HSE06 predicts that the beta-molybdenum disilicide(0001) surface (space group P6222, #180) (film thickness 13.1 Å) has a work function of 4.1 eV. Measurements on MoSi2 (I4/mmm) find a work function of 4.73 eV.
WC predicts that the ScCd3(0001) surface (space group P63/mmc, #194) (film thickness 4.8 Å) has a work function of 4.1 eV.
PBE+D3 predicts that a two-dimensional structure of PbSi3C3Sn (remark: doubtful) has a work function of 4.1 eV.
PBEsol predicts that the (100) surface of Pd2GeSi (space group Pmn21) (5.2 Å film) has a work function of 4.6 eV.
LDA predicts that the (11-20) surface of NiAl (space group R-3m) (5.4 Å film) has a work function of 4.3 eV. In experiments on NiAl (Pm-3m), the work function is 4.8 eV (single crystal, (110) face).
r2SCAN predicts that vanadium on the Mo site in a sheet of WMoS2Te2 (25% V-doped, at an in-plane biaxial strain of +2.4%) has a work function of 5.1 eV.
PBEsol gives the (010) surface of Ag2CuSn (space group P21/m) (9.1 Å film) a work function of 4.5 eV.
r2SCAN predicts that the PtPdSi2(0 1 0) surface (space group Pmc21, #26) (film thickness 18.0 Å) has a work function of 4.8 eV.